Computed values

HfTiSi2S8 (I-4m2); PBE0; calculated direct gap E<sub>g</sub>,dir 2.730 eV
In<sub>2</sub>CdF<sub>4</sub> (No. 139), biaxial ε<sub>∥</sub> = +2.4%, (001) plane; DFT-LDA; calculated direct gap E<sub>g</sub>,dir 1.278 eV
Hf4Pt3NiGe4 (R3m); HSE; calculated direct gap E<sub>g</sub>,dir 1.794 eV
Mg<sub>3</sub>BN<sub>3</sub> (No. 123); DD-r2SCANH; calculated direct gap E<sub>g</sub>,dir 2.153 eV
Na<sub>2</sub>LiTlI<sub>4</sub> (No. 65), biaxial ε<sub>∥</sub> = -0.5%, (010) plane; RS-DDH; calculated direct gap E<sub>g</sub>,dir 4.741 eV
ordered Ge<sub>0.25</sub>Si<sub>0.75</sub> (No. 160); evGW@r2SCAN; calculated direct gap E<sub>g</sub>,dir 2.005 eV
elpasolite-type Cs<sub>2</sub>AgInF<sub>6</sub>; WC; calculated direct gap E<sub>g</sub>,dir 2.132 eV
InBiS<sub>3</sub> (No. 12); sX-LDA; calculated direct gap E<sub>g</sub>,dir 1.785 eV; vs experiment: InBiS3 (Pnma): band gap = 1.3 eV (film, 500 nm, optical absorption)
w-BN (P63mc), -2.4% uniaxial strain along [1-100]; HSE; calculated direct gap E<sub>g</sub>,dir 9.867 eV; vs experiment: BN (hexagonal layered, P63/mmc): smallest direct gap = 6.36 eV (film, 300 K, photocurrent excitation spectroscopy)
ordered BeSe<sub>0.25</sub>Te<sub>0.75</sub> (No. 115); HSE; calculated direct gap E<sub>g</sub>,dir 2.605 eV; direction-averaged hole mass m<sub>h</sub> (harmonic mean) 0.303 m₀
NaSrInF<sub>6</sub> (No. 149), same cell size and shape as NaSrGaF<sub>6</sub>; HSE (remark: doubtful: two programs disagree under PBEsol); calculated direct gap E<sub>g</sub>,dir 8.117 eV
BeAg2TiSe4 (I-42m), in the unit cell of BeAg2TiS4; HSE; calculated direct gap E<sub>g</sub>,dir 1.803 eV
Ga<sub>3</sub>B<sub>3</sub>As<sub>4</sub>Sb<sub>2</sub> (No. 156), same cell size and shape as Al<sub>3</sub>B<sub>3</sub>As<sub>4</sub>Sb<sub>2</sub>; HSE (remark: doubtful); calculated direct gap E<sub>g</sub>,dir 0.581 eV
γ-InSe; r²SCAN; calculated direct gap E<sub>g</sub>,dir 0.903 eV; vs experiment: smallest direct gap = 1.35 eV (rhombohedral)
InGaAl2N4 (C2/m); DFT-LDA; calculated direct gap E<sub>g</sub>,dir 2.046 eV
Ti<sub>3</sub>S<sub>4</sub>Se<sub>2</sub> (No. 156), same cell size and shape as Hf<sub>3</sub>S<sub>4</sub>Se<sub>2</sub>; SOGGA11; calculated direct gap E<sub>g</sub>,dir 0.178 eV
In<sub>2</sub>AlGaSe<sub>4</sub> (No. 1); BEEF-vdW; calculated direct gap E<sub>g</sub>,dir 1.502 eV
Al<sub>3</sub>AsSb<sub>2</sub> (No. 119), uniaxial strain ∥ [001]: +3%; RS-DDH; calculated direct gap E<sub>g</sub>,dir 1.373 eV
Fr<sub>2</sub>CaZnI<sub>6</sub> (No. 164); DD-r2SCANH; calculated direct gap E<sub>g</sub>,dir 4.288 eV
MgGa<sub>2</sub>SiN<sub>4</sub> (No. 121); r2SCAN0; calculated direct gap E<sub>g</sub>,dir 5.407 eV
Hf<sub>3</sub>S<sub>4</sub>Se<sub>2</sub> (No. 8); TASK; calculated direct gap E<sub>g</sub>,dir 1.832 eV
Zn2Si2PAs3 (C2), +1% biaxial strain in the (001) plane; HSE; calculated direct gap E<sub>g</sub>,dir 1.847 eV
SrScAgSe<sub>3</sub> (No. 63); evGW@r2SCAN; calculated direct gap E<sub>g</sub>,dir 2.881 eV
ordered In<sub>0.5</sub>Al<sub>0.5</sub>P (No. 122), biaxial ε<sub>∥</sub> = -3%, (001) plane; MS-PBEl; calculated direct gap E<sub>g</sub>,dir 2.175 eV; vs experiment: In0.5Al0.5P (zincblende random alloy, F-43m): smallest direct gap = 2.6 eV (film, low-temperature optical absorption)